We ran hybrid DFT (HSE06) on In on the Sc site in scheelite-type ScVO$_{4}$ (I4$_{1}$/a, No. 88) (1 in 4) and found that its calculated largest spacing between adjacent energy levels near the Fermi level is 3.852 eV and its calculated energy of the lowest unoccupied state relative to the highest occupied state is 3.852 eV. Experimentally, undoped ScVO4 (I41/amd) has an optical gap of 3.49 eV (77 K, lowest band of the luminescence excitation spectrum).
When the (11-20) surface of Hf2ZrNbN4 (R-3m) (6.3 Å film) is calculated with DFT (r2SCAN), the vacuum work function is 3.1 eV.
When Bi on the Ti site (site 1 of 2) in ordered Zr$_{0.25}$Ti$_{0.75}$N (Pmmm, No. 47) (1 in 12) is calculated with MACE-MPA-0 (machine-learned potential), the energy of substitution is 7.8 eV.
When Sn on the In site in D022 Pd$_{3}$In (1 in 8) is calculated with hybrid DFT (HSE06), the energy of substitution is -0.2 eV.
We ran hybrid DFT (HSE06) on the Pt$_{2}$Pd (110) surface (I4/mmm, No. 139) (7.8 Å film) and found that its electronic DOS in a window of about ±0.2 eV centered on the Fermi energy is 0.921 states/eV per atom.
When Se substituting for Si in Mg2SiO4 (P-3m1) (1 in 6) is calculated with DFT (PBEsol), the energy of substitution is 7.7 eV.
When MgAu$_{6}$Ag (P$\bar{6}$m2, No. 187) is calculated with DFT (r2SCAN), the unit-cell edge length a is 5.804 Å and the cell length c is 4.776 Å.
We ran PBEsol+SOC on neutral interstitial H in Fr$_{2}$MgH$_{4}$ (I4/mmm, No. 139) (35-atom cell) and found that its calculated largest spacing between adjacent energy levels near the Fermi level is 2.252 eV and its calculated energy of the lowest unoccupied state relative to the highest occupied state is 0.252 eV.